With HSEsol, we obtain for monoclinic Ti<sub>8</sub>Si<sub>2</sub>CN<sub>3</sub> [Cm] a volume of 11.8 Å³ per atom.
With EAM (force field), we obtain for hexagonal Ag<sub>3</sub>Cu [P-6m2] a volume of 15.8 Å³ per atom.
Calculations on monoclinic CsTl<sub>2</sub>NbTe<sub>3</sub>Se [Cm] with DFT-PBEsol yield a volume of 36.0 Å³ per atom.
With DFT-r2SCAN, we obtain for tetragonal CdZn<sub>4</sub>S<sub>3</sub>Se<sub>2</sub> [I-4m2] a volume of 21.8 Å³ per atom.
Calculations on Ag2FeCuAs2O8 [P-4] with DFT-r2SCAN yield a volume of 14.0 Å³ per atom.
Calculations on cubic SrCaPtAu [F-43m] with DFT-r2SCAN yield a volume of 24.2 Å³ per atom.
Calculations on tetragonal ZnIn<sub>2</sub>Se<sub>4</sub> [P-42m] with PET-OMat-S (machine-learned potential) yield a volume of 28.4 Å³ per atom. Measurements on ZnIn2Se4 (I-4) find a volume of 26.60 Å³/atom (diffraction).
Calculations on VCr3 [Cmcm] with DFT-r2SCAN yield a volume of 11.7 Å³ per atom.
With r2SCAN+rVV10, we obtain for rhombohedral MgNi<sub>2</sub>Cu<sub>3</sub> [R-3m] a volume of 11.7 Å³ per atom.
Calculations on tetragonal CoNbGe<sub>2</sub> [P4/nmm] with DFT-PBEsol yield a volume of 14.4 Å³ per atom.
Calculations on hexagonal YH<sub>3</sub>O<sub>3</sub> with DFT-r2SCAN yield a volume of 8.6 Å³ per atom. When it is measured, the volume is 8.59 Å³/atom (diffraction).
With PET-MAD-S 1.6 (machine-learned potential), we obtain for orthorhombic W<sub>2</sub>B<sub>2</sub>C [Imm2] a volume of 9.5 Å³ per atom.